Simulation summary

formula	space group	system	measured	method	remark	result
La3GaO	Pm-3m	-	-	r2SCAN+SOC	-	volume 25.1 Å³/atom
sodium chloride NaCl2	I4/mmm, tetragonal	-	-	r²SCAN	without LO-TO splitting	highest-frequency Γ mode without LO–TO splitting 468 1/cm
Ba3SrZn2P2Sb2	Pm	-	-	LDA	-	computed direct gap Eg,dir 0.409 eV
CrSbF6	R-3, rhombohedral	sheared by +1.5% between the [1-100] and [0001] axes	-	GGA-PBEsol	without LO-TO splitting	highest-frequency Γ mode without LO–TO splitting 556 1/cm
La4Se3S	Pm-3m, cubic	at the lattice parameters of Y4Se3S	-	r2SCAN-L	doubtful: the k-mesh, or the interpolation on it, may be too coarse	mean density of states in a window of roughly ±0.2 eV centred on EF 0.444 states/eV per atom
hafnium phosphide HfP2	P6/mmm, hexagonal	-	-	WC	-	mean density of states in a window of roughly ±0.2 eV centred on EF 0.618 states/eV per atom; average band velocity magnitude at EF 7.535 10⁵ m/s
Ti3C2V	P63/mmc, hexagonal	-	-	SevenNet-0 (machine-learned potential)	-	elastic stiffness constant C44 25.93 GPa; polycrystalline Poisson's ratio ν (Hill average) 0.322; polycrystalline longitudinal elastic wave velocity vl 6.567 km s⁻¹; isotropic aggregate VS 3.366 km s⁻¹; θD from the mean sound velocity 481.4 K
Ru-Rh-Pt compound RuRh3Pt4	P4/mmm, tetragonal	-	-	r²SCAN	-	E_f 0.11 eV/atom
strontium calcium oxide SrCa3O4	Pm-3m, cubic	+2% equibiaxial strain in (001)	-	RS-DDH	-	computed band-gap energy 5.89 eV
Al4S4TeSe	Cm, monoclinic	-4.5% equibiaxial strain in (100)	-	r2SCAN+D3(BJ)	doubtful	lattice parameter a 21.62 Å
ZrLi2KCsS4	P2, monoclinic	-	-	PET-OMAD-S (machine-learned potential)	-	E_f -1.41 eV/atom
Nb-Ni-Co compound NbNiCo4	F-43m, cubic	-	-	HSEsol	-	computed band-gap energy 0.00 eV
copper gallium aluminum oxide Cu2GaAlO4	Pnnm, orthorhombic	-	-	optB88-vdW	doubtful: it includes the strain energy of another functional's geometry	E_f -1.89 eV/atom
Mg-Au-Zn-Al compound MgAu2ZnAl	P3m1, trigonal	-	-	PET-MAD-S 1.6 (machine-learned potential)	-	B0 94 GPa
NbPdS2	R-3m	-	-	GGA-PBEsol	-	E_f -0.82 eV/atom
Nb2Ta2CN	Imm2, orthorhombic	at the lattice parameters of Ta2Mo2CN	-	r²SCAN	-	mean density of states in a window of roughly ±0.2 eV centred on EF 0.707 states/eV per atom; direction-averaged Drude plasma frequency 4.114 eV; orientation-averaged ρλ product 10.57 10⁻¹⁶ Ω m²
GaAl3N4	P3m1	at 20 GPa	GaAl3N4 (alloy, P63mc): band gap 5.2 eV (film, doped, 295 K, photoluminescence)	vdW-DF3-opt2	-	computed direct gap Eg,dir 3.878 eV
MnPtF6	R-3	-	-	GGA-PBEsol	-	E_f -1.76 eV/atom
Li3SO4F	P-43m, cubic	-	-	HSE03+SOC	-	hole effective mass (harmonic mean over directions) 5.563 m_e; highest Γ-point phonon frequency of the simulation cell 1162 1/cm
La2Pd2PAsO2	P4mm	-	-	r²SCAN	-	mean density of states in a window of roughly ±0.2 eV centred on EF 0.364 states/eV per atom; Voigt–Reuss–Hill shear modulus 42.03 GPa; E_Hill 109.7 GPa; elastic stiffness constant C11 180.9 GPa; elastic stiffness constant C12 56.64 GPa; elastic stiffness constant C13 70.03 GPa
Ba3LaY3O9	R3	-	-	GGA-PBEsol	-	volume 17.4 Å³/atom
V-Pd-Ga compound VPdGa	P-62m, hexagonal	-	-	LDA	-	magnetization M 0.08 μB/atom
AlGa4As3Sb2	R3m, rhombohedral	-	-	r2SCAN+SOC	-	E_f -0.36 eV/atom
thallium indium fluoride Tl3InF4	I4mm, tetragonal	-	-	rVV10	doubtful: the cell and its end members may not have kept one structure	mixing energy relative to TlF and InF in the P4/nmm structure -2.550 meV/atom